DFT results

MnRu₅Sn₆ intermetallic (C2/m) | HSE06 | average volume per atom: 19.6 Å3/atom
Ni₃Ag intermetallic (I4/mmm) | HSE06 (remark: doubtful: the run may have ended in a false, metastable or unconverged electronic or spin state) | magnetic moment: 0.57 μ_B/atom
BaAu₃Cu₂ intermetallic (P6/mmm), lattice parameters set to BaPt₃Cu₂ values | HSEsol | near-Fermi-level density of states (DOS, window half-width ≈ 0.2 eV): 0.282 states/eV per atom | VRH shear modulus G: 52.25 GPa | VRH Young's modulus: 141.1 GPa | C11: 231.2 GPa | C12: 122.0 GPa | C13: 118.9 GPa
FePtPdMn (I-4m2) | SevenNet-l3i5 (machine-learned potential) (remark: not the ground state) | C44: 90.30 GPa | Poisson's ratio (Voigt–Reuss–Hill average): 0.350 | longitudinal sound speed in the polycrystalline material: 4.949 km/s | transverse elastic wave velocity in the polycrystal: 2.374 km/s | θ_D from the mean sound velocity: 326.5 K
BaIrPtO₆ (barium iridium platinum oxide) (P312) | MACE-MPA-0 (machine-learned potential) (remark: without LO-TO splitting) | ω_max(Γ): 599 1/cm
wurtz-stannite Cu₂CdSiSe₄ | r2SCAN | electron band mass: 0.12 m_e
BTe₃O₃F₁₅ (P6₃/m), -1.5% biaxial strain parallel to (0001) | r2SCAN+D3(BJ) | calculated electronic band gap: 5.03 eV
Ag7Al3 (C2/m) | r2SCAN (remark: doubtful) | near-Fermi-level density of states (DOS, window half-width ≈ 0.2 eV): 0.229 states/eV per atom
Sb (P6₃/mmc) | AM05 | near-Fermi-level density of states (DOS, window half-width ≈ 0.2 eV): 0.661 states/eV per atom | average Fermi velocity: 11.30 10⁵ m/s
Cd₅ZnSe₃Te₃ (P3m1) | PET-MAD-S 1.6 (machine-learned potential) | C44: 10.89 GPa | Poisson's ratio (Voigt–Reuss–Hill average): 0.350 | longitudinal sound speed in the polycrystalline material: 3.339 km/s | transverse elastic wave velocity in the polycrystal: 1.603 km/s | θ_D from the mean sound velocity: 171.0 K
Hg₃BeS₂Se₂ (Cmm2) | LAK | calculated electronic band gap: 0.52 eV
MoPO₅ (C2/c), P = 4 GPa | PBEsol | average volume per atom: 11.6 Å3/atom; vs experimental value: MoPO5 (Cc) at ambient pressure: volume = 12.23 Å³/atom (300 K, diffraction)